Computed values

InAl2PAs2 (I-4m2), -3% uniaxial strain along [110] by LDA => calculated minimum direct band gap 1.148 eV
hexagonal CuLaO₂ (#194), +0.5% biaxial strain parallel to (0001) by r²SCAN => calculated minimum direct band gap 2.760 eV
rhombohedral HgMg₃S₂Se₂ (#160) by HSE06 => calculated minimum direct band gap 2.129 eV
RbMgZnBO3Br2 (R3), on the lattice of KMgZnBO3Br2 by vdW-DF-cx => calculated minimum direct band gap 4.358 eV
cubic Li₄HF₃ (#221), [110], [001] shear strain component = +1.5% by LDA => calculated minimum direct band gap 6.960 eV
trigonal Al₆P₃AsSb₂ (#156) by HSE06 => calculated minimum direct band gap 1.305 eV
GaAl6BN8 (P-4m2) by M06-HF => calculated minimum direct band gap 9.970 eV
trigonal AuScS₂ (#156) by HSE06 => calculated minimum direct band gap 2.301 eV, energy relative to the R-3m phase 164.6 meV per atom
hexagonal TlIn₂RbSe₄ (#187) by revPBE0 => calculated minimum direct band gap 2.248 eV
Mg3ZnO4 (Pm-3m) by HSE06 => calculated minimum direct band gap 5.301 eV
trigonal GaHgCl (#156) by HSE06 => calculated minimum direct band gap 2.156 eV
monoclinic Ag₄SrBa₃Se₆ (#8), ε_biax = -1.5% in the (100) plane, all other strains zero by r²SCAN => calculated minimum direct band gap 1.548 eV
brookite titanium(IV) oxide, uniaxial ε_[001] = +1.6%, ε⊥ = 0 by PBEsol => calculated minimum direct band gap 2.373 eV; vs experimental value: unstrained TiO2 (brookite, Pbca): band gap = 3.13 eV
orthorhombic MgCa₂Se₃ (#71) by evGW0@r2SCAN => calculated minimum direct band gap 4.290 eV
half-Heusler PtTiGe, +3% biaxial strain parallel to (110) by evGW0@r2SCAN => calculated minimum direct band gap 1.953 eV
beta-Si3N4 (P63/m), at 9 GPa by HSE06 => calculated minimum direct band gap 6.174 eV; vs experimental value: Si3N4 (cubic spinel, Fd-3m) at ambient pressure: band gap = 4.8 eV (powder, soft X-ray absorption and emission spectroscopy)
monoclinic In₂SSe₂ (#8) by optB88-vdW => calculated minimum direct band gap 0.263 eV
rhombohedral Hf₃Si₄C₇ (#160) by HSE06 => calculated minimum direct band gap 1.747 eV
KNaBa2Br6 (R3), +1.5% biaxial strain in the (0001) plane by HSE06 => calculated minimum direct band gap 5.588 eV
triclinic GaAsSSe₃ (#1), lattice fixed to that of InAsSSe₃ by AM05 => calculated minimum direct band gap 1.337 eV
Ba2SeH2 (P-3m1), on the lattice of Sr2SeH2 by WC => calculated minimum direct band gap 1.741 eV
TiSnS4 (P3m1), -2% biaxial strain in the (0001) plane by r2SCAN+rVV10 => calculated minimum direct band gap 0.723 eV
monoclinic CdSnGeZnS₄ (#6) by evGW0@r2SCAN (remark: doubtful: differences from other cells or methods may come from unequal k-meshes, smearings or other settings) => calculated minimum direct band gap 1.846 eV
tetragonal Bi₂Li₂O₂SSe (#99) by HISS+SOC => calculated minimum direct band gap 2.350 eV